Calculated properties

Calculations on a two-dimensional (2D) nanosheet of 3R-MoTe2 (space group No. 160) (1 ML) with PBE0@PBE yield an electron affinity of 3.15 eV. When MoTe2 (P63/mmc) is measured, the electron affinity is 4.14 eV (film, 5.6 nm, UPS valence edge combined with the Tauc gap).
Calculations on neutral antisite P on the As sublattice (site 2 of 2) in Al4PAs3 (space group No. 38) (64-atom host supercell) with HSE yield a calculated max. energy gap near E_F of 1.989 eV and a calculated HOMO-LUMO energy gap ΔE_HL of 1.989 eV.
With rev-vdW-DF2, we obtain for the (110) face of Al2CuIr (space group No. 67) (film 10.8 angstroms in thickness) a D(E) averaged from about 0.2 eV below to about 0.2 eV above E_F of 0.312 states/eV per atom.
Calculations on the (11-20) face of NbTaC2 (space group No. 187) (film 4.6 angstroms in thickness) with GGA-PBE yield a D(E) averaged from about 0.2 eV below to about 0.2 eV above E_F of 0.596 states/eV per atom.
Calculations on O substituting for N in Ti2NCl (space group P-6m2) (1 in 9) with DFT-LDA yield a D(E) averaged from about 0.4 eV below to about 0.4 eV above E_F of 0.582 states/eV per atom.
With PET-OMat-S (machine-learned potential), we obtain for IrTiSi2 (space group No. 11) a Hill shear modulus of 52.95 GPa and a Hill-averaged Young's modulus of 143.5 GPa.
With r2SCAN+D3(BJ), we obtain for a two-dimensional (2D) nanosheet of tolbachite (CuCl2) (1 ML) an average nearest-neighbor distance ⟨d_NN⟩ of 2.278 Å, a thickness excluding van der Waals radii of 2.727 Å, a unit cell dimension a of 3.299 Å and a lattice parameter b of 6.799 Å.
With PET-MAD-S 1.6 (machine-learned potential), we obtain for a neutral Sb-site vacancy (site 4 of 6) in AlGa2Sb3 (space group No. 6) (24-atom cell, chemical potentials of the pure elements) an E_form of 3.39 eV.